Computed values

1. WMoS2Te2 (P2/m): rVV10 heat of formation -0.43 eV atom⁻¹
2. MgBe2S3 (Cc): PBEsol+D3(BJ) (remark: doubtful: it includes the strain energy of another functional's geometry) heat of formation -1.24 eV atom⁻¹
3. Zr2WCr2Mo (No. 12): rSCAN (remark: doubtful: it includes the strain energy of another functional's geometry) heat of formation 0.04 eV atom⁻¹
4. WPdSi (No. 62): PBEsol heat of formation -0.27 eV atom⁻¹
5. MgPtAs (No. 216): vdW-DF-cx (remark: doubtful: it includes the strain energy of another functional's geometry) heat of formation -0.57 eV atom⁻¹
6. K4ZnAsP (No. 160): MACE-MPA-0 (machine-learned potential) heat of formation -0.43 eV atom⁻¹
7. tantalum(IV) telluride (No. 160): HSE06+D3(BJ) (remark: doubtful: it includes the strain energy of another functional's geometry) heat of formation -0.40 eV atom⁻¹
8. MoAlN2 (No. 156): r2SCAN heat of formation -0.75 eV atom⁻¹
9. RbPtO6I (No. 149): HSE06 heat of formation -0.67 eV atom⁻¹
10. Au2Al (No. 36): PBEsol heat of formation -0.34 eV atom⁻¹; vs experiment: Au2Al (γ): formation enthalpy = -104.7 kJ/mol
11. MgScZr (No. 107): PET-OMat-S (machine-learned potential) heat of formation -0.04 eV atom⁻¹
12. Pt3Pd3Ge2Si (No. 174): HSE06 heat of formation -0.75 eV atom⁻¹
13. rhombohedral vanadium trioxide: BEEF-vdW (remark: doubtful: it includes the strain energy of another functional's geometry) heat of formation -2.29 eV atom⁻¹; vs experiment: formation enthalpy = -296 kcal/mol (298 K)
14. SrMgBiI (No. 166), atomically thin sheet, 1 layer: LDA (remark: doubtful: it includes the strain energy of another functional's geometry) heat of formation -1.13 eV atom⁻¹
15. NaLa2TlSe3S (Pm): PBEsol heat of formation -1.58 eV atom⁻¹
16. CdZnHg2Se3Te (No. 8): LDA (remark: doubtful: it includes the strain energy of another functional's geometry) heat of formation -0.32 eV atom⁻¹
17. AuInTe2 (No. 49): rVV10 heat of formation -0.18 eV atom⁻¹
18. PdGa (P213): HSE06 (remark: doubtful: it includes the strain energy of another functional's geometry) heat of formation -0.83 eV atom⁻¹; vs experiment: formation enthalpy = -143 kJ/mol (give or take 0.024, by high-temperature direct synthesis calorimetry)
19. Ir3SeSTe4 (No. 8): r2SCAN heat of formation -0.37 eV atom⁻¹
20. Zr2TaTe6 (No. 12): r2SCAN+D3(BJ) heat of formation -0.81 eV atom⁻¹
21. BWO (No. 12): PBEsol heat of formation -1.78 eV atom⁻¹; vs experiment: Bi2WO6 (Pca21): formation enthalpy = -1441 kJ/mol (oxide-melt solution calorimetry)
22. Mg2InBi (No. 59): PBEsol+D3(BJ) (remark: doubtful: it includes the strain energy of another functional's geometry) heat of formation -0.12 eV atom⁻¹
23. La2Pd6Al (No. 166): r2SCAN-L (remark: doubtful: it includes the strain energy of another functional's geometry) heat of formation -0.86 eV atom⁻¹
24. Cs2NaAs (No. 194): r2SCAN+D3(BJ) (remark: doubtful: it includes the strain energy of another functional's geometry) heat of formation -0.48 eV atom⁻¹
25. Mg3HfPd4 (P4/mmm): PET-OMat-S (machine-learned potential) heat of formation -0.72 eV atom⁻¹
26. Rb3RhCl6 (P-3m1): HSE06 heat of formation -1.63 eV atom⁻¹
27. Lu2Cu2Co2As3P (No. 5): SOGGA (remark: doubtful: it includes the strain energy of another functional's geometry) heat of formation -0.63 eV atom⁻¹
28. zirconium(IV) selenide (No. 187): rev-vdW-DF2 heat of formation -1.29 eV atom⁻¹
29. IrNiRu2Cu2 (No. 12): r2SCAN (remark: doubtful: it includes the strain energy of another functional's geometry) heat of formation 0.15 eV atom⁻¹
30. AgTaS3 (No. 63): MACE-MPA-0 (machine-learned potential) heat of formation -0.62 eV atom⁻¹
31. La3Cu2Zn7 (No. 12): HSE06 (remark: doubtful: it includes the strain energy of another functional's geometry) heat of formation -0.30 eV atom⁻¹
32. V2Ru3Ge2 (No. 160): r2SCAN heat of formation -0.41 eV atom⁻¹